Computed values

## trigonal ordered GaTe₀.₂₅Se₀.₇₅ (space group P3m1, #156), under uniaxial strain of +0.5% in the [0001] direction
PBE+D3(BJ) results
remark: without LO-TO splitting
maximum zone-center phonon frequency (no LO-TO splitting): 296 cm-1

## YSc2In2N5 (space group R-3m)
PBEsol results
remark: without LO-TO splitting
maximum zone-center phonon frequency (no LO-TO splitting): 600 cm-1

## orthorhombic ordered Cd₀.₂₅Zn₀.₇₅O (space group Amm2, #38)
MACE-MPA-0 (machine-learned potential) results
remark: without LO-TO splitting
maximum zone-center phonon frequency (no LO-TO splitting): 515 cm-1

## CsKCl2 (space group Cmcm)
PET-OMat-S (machine-learned potential) results
remark: without LO-TO splitting
maximum zone-center phonon frequency (no LO-TO splitting): 168 cm-1

## GaTa (space group Cmmm)
PBE results
remark: without LO-TO splitting
maximum zone-center phonon frequency (no LO-TO splitting): 227 cm-1

## Rb2Se (space group Fm-3m), on the lattice of Rb2S
PBEsol results
remark: without LO-TO splitting
maximum zone-center phonon frequency (no LO-TO splitting): 123 cm-1

## monoclinic Sc₂InAlN₄ (space group C2/m, #12), under uniaxial strain of +2.4% in the [100] direction
PET-OMat-S (machine-learned potential) results
remark: without LO-TO splitting
maximum zone-center phonon frequency (no LO-TO splitting): 626 cm-1

## MoSeTe (space group P-6m2), -2.25% biaxial strain in the (0001) plane
SevenNet-0+D3(BJ) (machine-learned potential) results
remark: without LO-TO splitting
maximum zone-center phonon frequency (no LO-TO splitting): 348 cm-1

## B2 RuTi
PBE results
remark: without LO-TO splitting
maximum zone-center phonon frequency (no LO-TO splitting): 220 cm-1

## tetragonal ScYAl₂N₄ (space group P4/mmm, #123)
PET-OMat-S (machine-learned potential) results
remark: without LO-TO splitting
maximum zone-center phonon frequency (no LO-TO splitting): 736 cm-1

## orthorhombic Cr₄CN₃ (space group Cmmm, #65)
SevenNet-0 (machine-learned potential) results
remark: doubtful: it relaxed to a cell whose proportions differ from the given one's by over 8%; without LO-TO splitting
maximum zone-center phonon frequency (no LO-TO splitting): 604 cm-1

## hexagonal RbVCl₃ (space group P6₃/mmc, #194), biaxial ε_∥ = +2.25%, (0001) plane
r2SCAN results
remark: without LO-TO splitting
maximum zone-center phonon frequency (no LO-TO splitting): 332 cm-1

## beta-silicon nitride, at p = 15 GPa
SevenNet-l3i5 (machine-learned potential) results
remark: without LO-TO splitting
maximum zone-center phonon frequency (no LO-TO splitting): 1086 cm-1
experiment: Si3N4 (P63/m) at ambient pressure: highest zone-centre phonon 1047 cm⁻¹ (Raman)

## orthorhombic MnFe₂Co₂ (space group Fmmm, #69)
MEAM (force field) results
remark: without LO-TO splitting
maximum zone-center phonon frequency (no LO-TO splitting): 282 cm-1

## aluminum nitride, under biaxial strain of +1.6% in the (101̄0) plane, other dimensions fixed
LDA results
remark: without LO-TO splitting
maximum zone-center phonon frequency (no LO-TO splitting): 710 cm-1
experiment: AlN (F-43m): highest zone-centre phonon 646 cm⁻¹ (film, infrared spectroscopic ellipsometry)

## CsCl-type thallium iodide (space group Pm3̄m, #221)
MS2 results
remark: without LO-TO splitting
maximum zone-center phonon frequency (no LO-TO splitting): 28 cm-1
experiment: zone-centre TO phonon 52 cm⁻¹ (CsCl type)

## Ba2ZrTiO6 (space group P4/mmm)
SevenNet-0 (machine-learned potential) results
remark: without LO-TO splitting
maximum zone-center phonon frequency (no LO-TO splitting): 725 cm-1

## tetragonal Sr₂TiNbS₆ (space group P4/mmm, #123)
SevenNet-0 (machine-learned potential) results
remark: without LO-TO splitting
maximum zone-center phonon frequency (no LO-TO splitting): 368 cm-1

## tin telluride, 2D form
PBE results
remark: without LO-TO splitting
maximum zone-center phonon frequency (no LO-TO splitting): 154 cm-1

## rutile GeO2 (space group P42/mnm), at 8 GPa
LDA results
remark: without LO-TO splitting
maximum zone-center phonon frequency (no LO-TO splitting): 881 cm-1
experiment: GeO2 (rutile, P42/mnm) at ambient pressure: highest zone-centre phonon 870 cm⁻¹ (single crystal, nonpolarized backscattering Raman)

## tetragonal PNbS₄ (space group I4̄, #82), biaxial ε_∥ = +1%, (001) plane
r2SCAN results
remark: without LO-TO splitting
maximum zone-center phonon frequency (no LO-TO splitting): 442 cm-1

## tetragonal PtCuAl₂ (space group P4/mmm, #123)
PBE results
remark: without LO-TO splitting
maximum zone-center phonon frequency (no LO-TO splitting): 354 cm-1

## trigonal ScAlBN₃ (space group P3m1, #156)
r2SCAN+rVV10 results
remark: without LO-TO splitting
maximum zone-center phonon frequency (no LO-TO splitting): 1056 cm-1

## hexagonal RhPb (space group P6₃/mmc, #194)
r2SCAN results
remark: without LO-TO splitting
maximum zone-center phonon frequency (no LO-TO splitting): 179 cm-1

## B3 zinc oxide
PBE results
remark: without LO-TO splitting
maximum zone-center phonon frequency (no LO-TO splitting): 359 cm-1
experiment: ZnO (P63mc): highest zone-centre phonon 552 cm⁻¹ (the silent B1 mode, at 10 K, by inelastic neutron scattering, on a single crystal)

## C15 Au₂Bi, at p = 1 GPa
PBE results
remark: without LO-TO splitting
maximum zone-center phonon frequency (no LO-TO splitting): 176 cm-1

## orthorhombic YSc₂Ga₂N₅ (space group Imm2, #44)
LDA results
remark: without LO-TO splitting
maximum zone-center phonon frequency (no LO-TO splitting): 683 cm-1

## cubic scandium arsenide (space group Fm3̄m, #225), at the lattice parameters of HoAs
MACE-MPA-0 (machine-learned potential) results
remark: without LO-TO splitting
maximum zone-center phonon frequency (no LO-TO splitting): 132 cm-1

## FeSi-type ruthenium monosilicide (space group P2₁3, #198), at p = 3 GPa
PET-OMat-S (machine-learned potential) results
remark: without LO-TO splitting
maximum zone-center phonon frequency (no LO-TO splitting): 435 cm-1

## hafnium diselenide, 2D form
optB88-vdW results
remark: without LO-TO splitting
maximum zone-center phonon frequency (no LO-TO splitting): 222 cm-1

## orthorhombic Fe₂Co₃Ag₃ (space group Pmmm, #47)
MACE-MPA-0 (machine-learned potential) results
remark: without LO-TO splitting
maximum zone-center phonon frequency (no LO-TO splitting): 224 cm-1

## orthorhombic SrPbTi₂O₆ (space group Pmm2, #25)
PBEsol results
remark: without LO-TO splitting
maximum zone-center phonon frequency (no LO-TO splitting): 717 cm-1